{"formula": "Ac2Cd3Al5 intermetallic", "sg": "P-4m2", "xc": "r2SCAN meta-GGA", "elastic shear modulus [GPa]": 42, "E [GPa]": 104}
{"formula": "lanthanum iron rhodium oxide (La2FeRhO6)", "sg": "P2_1/c", "xc": "r2SCAN meta-GGA", "elastic shear modulus [GPa]": 69, "E [GPa]": 183}
{"formula": "cubic GeS", "sg": "Fm-3m", "xc": "r2SCAN+D4", "elastic shear modulus [GPa]": 55, "E [GPa]": 130}
{"formula": "Mg3BiSb5", "sg": "R3m", "xc": "r2SCAN+rVV10", "elastic shear modulus [GPa]": 9, "E [GPa]": 24}
{"formula": "Mn2NiAl2B2", "sg": "P2/m", "xc": "r2SCAN meta-GGA", "elastic shear modulus [GPa]": 122, "E [GPa]": 288}
{"formula": "MgCu9Sn2 intermetallic", "sg": "P-4m2", "xc": "r2SCAN meta-GGA", "elastic shear modulus [GPa]": 47, "E [GPa]": 126}
{"formula": "Ag3Zn4Ga intermetallic", "sg": "P-6m2", "xc": "r2SCAN meta-GGA", "elastic shear modulus [GPa]": 37, "E [GPa]": 98}
{"formula": "SiS", "sg": "Cmc2_1", "xc": "r2SCAN+D4", "elastic shear modulus [GPa]": 21, "E [GPa]": 51}
{"formula": "ScAg3In2 intermetallic", "sg": "P6_3/mmc", "xc": "r2SCAN meta-GGA", "elastic shear modulus [GPa]": 24, "E [GPa]": 66}
{"formula": "calcium gadolinium thorium arsenide (CaGd2ThAs4)", "sg": "I4/mmm", "xc": "r2SCAN meta-GGA", "elastic shear modulus [GPa]": 50, "E [GPa]": 122}
{"formula": "potassium carbide (KC4)", "sg": "Immm", "xc": "r2SCAN+rVV10", "elastic shear modulus [GPa]": 46, "E [GPa]": 111}
{"formula": "barium vanadium oxide (BaV4O9)", "sg": "P2/c", "xc": "r2SCAN+U", "elastic shear modulus [GPa]": 53, "E [GPa]": 132}
{"formula": "zinc cobalt telluride (Zn3CoTe4)", "sg": "P-43m", "xc": "r2SCAN+rVV10", "elastic shear modulus [GPa]": 24, "E [GPa]": 62}
{"formula": "Sc2PS", "sg": "R-3m", "xc": "r2SCAN meta-GGA", "elastic shear modulus [GPa]": 71, "E [GPa]": 173}
{"formula": "zinc beryllium selenide (ZnBe4Se5)", "sg": "R3m", "xc": "r2SCAN meta-GGA", "elastic shear modulus [GPa]": 48, "E [GPa]": 119}
{"formula": "Th2Ni2InBi intermetallic", "sg": "I-42d", "xc": "r2SCAN meta-GGA", "elastic shear modulus [GPa]": 47, "E [GPa]": 121}
{"formula": "K14TlY10Sc5S30", "sg": "C2", "xc": "r2SCAN meta-GGA", "elastic shear modulus [GPa]": 32, "E [GPa]": 78}
{"formula": "V2TcFe", "sg": "Fm-3m", "xc": "r2SCAN meta-GGA", "elastic shear modulus [GPa]": 106, "E [GPa]": 263}
{"formula": "Sb2TeS2", "sg": "R3m", "xc": "r2SCAN+rVV10", "elastic shear modulus [GPa]": 21, "E [GPa]": 52}
{"formula": "AlB2-type MgB2", "sg": "P6/mmm", "xc": "r2SCAN meta-GGA", "elastic shear modulus [GPa]": 128, "E [GPa]": 300, "expt.": "shear modulus 115.3 GPa (ceramic, resonant ultrasound spectroscopy), Young's modulus 385 GPa (single crystal, 60 mN load, inclusion grains in sintered sample, nanoindentation)"}
{"formula": "MgCrIrS4", "sg": "Imma", "xc": "r2SCAN meta-GGA", "elastic shear modulus [GPa]": 37, "E [GPa]": 100}
{"formula": "AlTi7N8", "sg": "Fm-3m", "xc": "r2SCAN meta-GGA", "elastic shear modulus [GPa]": 195, "E [GPa]": 478}
{"formula": "RhAsSe", "sg": "P2_13", "xc": "r2SCAN meta-GGA", "elastic shear modulus [GPa]": 92, "E [GPa]": 228}
{"formula": "Hf3Ti4GeO16", "sg": "P2/c", "xc": "r2SCAN meta-GGA", "elastic shear modulus [GPa]": 82, "E [GPa]": 214}
{"formula": "Nb2BN", "sg": "Cmcm", "xc": "r2SCAN meta-GGA", "elastic shear modulus [GPa]": 188, "E [GPa]": 467}
{"formula": "titanium niobium oxide (TiNb3O)", "sg": "P4/nmm", "xc": "DFT (PBEsol)", "elastic shear modulus [GPa]": 46, "E [GPa]": 128}
{"formula": "indium vanadium oxide (InV7O18)", "sg": "C2", "xc": "r2SCAN+U", "elastic shear modulus [GPa]": 22, "E [GPa]": 56}
{"formula": "Be7SiN6", "sg": "Pmm2", "xc": "r2SCAN meta-GGA", "elastic shear modulus [GPa]": 193, "E [GPa]": 449}
{"formula": "luzonite-type In3GaAs4", "sg": "P-43m", "xc": "r2SCAN+rVV10", "elastic shear modulus [GPa]": 32, "E [GPa]": 82}
{"formula": "CsAl(CN2)2", "sg": "P4122", "xc": "r2SCAN meta-GGA", "elastic shear modulus [GPa]": 8, "E [GPa]": 21}
{"formula": "Ti(SeO3)2", "sg": "P2_1/c", "xc": "r2SCAN+rVV10", "elastic shear modulus [GPa]": 33, "E [GPa]": 72}
{"formula": "CuPS", "sg": "Pnma", "xc": "r2SCAN meta-GGA", "elastic shear modulus [GPa]": 44, "E [GPa]": 112}